{"formula": "SrCdO2", "sg": "R-3m", "xc": "hybrid DFT (HSE06)", "calculated bandgap energy [eV]": 3.16}
{"formula": "Bi2O3", "sg": "P23", "measured": "Bi2O3 (β): band gap 2.75 eV (powder, particles about 150 nm)", "xc": "hybrid DFT (HSE06)", "calculated bandgap energy [eV]": 3.07}
{"formula": "La4Bi2O9", "sg": "P1", "xc": "DFT (r2SCAN)", "mass per unit volume [g cm⁻³]": 6.22, "decomposition energy (negative if stable) [meV atom⁻¹]": 96, "cohesive energy [eV per atom]": 5.88}
{"formula": "CsAlO2", "sg": "C2/c", "xc": "DFT (r2SCAN)", "magnetic moment [μB per atom]": 0.00}
{"formula": "monoclinic Li2ZrO3", "sg": "C2/c", "measured": "smallest direct gap 5.5 eV (powder, UV-vis diffuse reflectance)", "xc": "hybrid DFT (HSE06)", "calculated bandgap energy [eV]": 5.60}
{"formula": "Pt2In2Al", "sg": "P-3m1", "xc": "DFT (r2SCAN)", "mass per unit volume [g cm⁻³]": 11.59, "decomposition energy (negative if stable) [meV atom⁻¹]": 73, "cohesive energy [eV per atom]": 4.69, "DOS at EF [per eV per atom]": 0.17}
{"formula": "LiAu7", "sg": "I4/mmm", "xc": "DFT (r2SCAN)", "mass per unit volume [g cm⁻³]": 16.93, "decomposition energy (negative if stable) [meV atom⁻¹]": 2, "cohesive energy [eV per atom]": 3.38, "DOS at EF [per eV per atom]": 0.24}
{"formula": "AsTeS2", "sg": "P1", "case": "interstitial H", "xc": "r2SCAN+rVV10, against HSE06's band edges", "deepest defect level measured from the nearest band edge [eV]": 0.70, "donor energy level below the bottom of the conduction band [eV]": 0.81, "acceptor level above the VBM [eV]": 0.70, "ΔE_form(H_i, q = +1) at the VBM [eV]": 0.59}